Q: What does SevenNet-l3i5 (machine-learned potential) give for Ba3Ti2SnO9 in Cmm2 (-1.2% uniaxial strain along [010])?
A: The energy relative to the unstrained cell is 1.485 meV/atom and the uniaxial stress, positive in tension is -2.870 GPa.

Task: estimate the DFT-PBE result for FePtNi6 in P4/mmm (+3% uniaxial strain along [110]).
Answer: volume 11.8 Å³ per atom

Q: What does HSEsol give for scheelite-type SrMoO4 in I41/a (+1.5% shear strain between [001] and [110])?
A: The theoretical smallest direct gap is 5.141 eV.

Q: What does DFT-PBE give for manganese in #229 (remark: not the ground state)?
A: The volume is 11.0 Å³ per atom.
Experiment gives Mn (I-43m) a volume of 12.21 Å³/atom (298 K, diffraction).

Task: estimate the PET-OMat-S (machine-learned potential) result for chromium vanadate-III (+0.8% (010) biaxial strain) (remark: not the ground state).
Answer: volume 12.4 Å³ per atom
Experimentally, unstrained CrVO4 (Cmcm) has a volume of 11.38 Å³/atom (diffraction).

Task: estimate the PW91 result for cubic perovskite VSrO<sub>3</sub> (NSP calculation).
Answer: density of states within about 0.4 eV of the Fermi level 0.341 states/eV per atom

Task: estimate the PET-OMAD-S (machine-learned potential) result for InAu<sub>4</sub>Ge in #146.
Answer: lowest optical phonon at the zone centre (negative if imaginary) 40.98 cm⁻¹

Q: What does BLYP give for NbPb<sub>2</sub>ScO<sub>6</sub> in #38 (under biaxial strain of -1.5% in the (001) plane, other dimensions fixed)?
A: The hole mass (harmonic mean over directions) is 0.594 m_e.

Q: What does PBE+D3(BJ) give for MoWSe<sub>2</sub>Te<sub>2</sub> in #187 (-0.75% (0001) biaxial strain) (remark: doubtful)?
A: The mean electronic relative permittivity is 16.80.

Q: What does DFT (r2SCAN) give for cubic strontium ferrate(IV)?
A: The volume is 11.3 Å³ per atom.

Q: What does LAK give for SnGe in #51 (+0.8% [100] uniaxial strain)?
A: The volume is 31.0 Å³ per atom.

Task: estimate the PET-OMAD-S (machine-learned potential) result for Ga<sub>6</sub>Sb<sub>5</sub>Bi in #115.
Answer: bulk modulus 47 GPa

Q: What does DFT (LDA) give for Al<sub>7</sub>Ni in #187?
A: The theoretical band gap is 0.00 eV.

Q: What does PBE0@PBE give for In<sub>2</sub>GeSiO<sub>7</sub> in #8 (+1.5% [100] uniaxial strain)?
A: The theoretical band gap is 4.96 eV.

Q: What does DFT-PBE give for Sn<sub>2</sub>GeSi<sub>3</sub>N<sub>8</sub> in #5?
A: The lattice constant a is 9.722 Å, the lattice constant b is 6.924 Å, the lattice constant c is 6.826 Å, the density is 5.103 g/cm³, the mean distance to the nearest neighbour is 1.804 Å and the β of the conventional cell is 134.2 °.

Q: What does DFT-PBEsol give for Li<sub>5</sub>NCl<sub>2</sub> in #166 (under an applied pressure of 12 GPa) (remark: without LO-TO splitting)?
A: The highest zone-center phonon frequency is 792 cm⁻¹.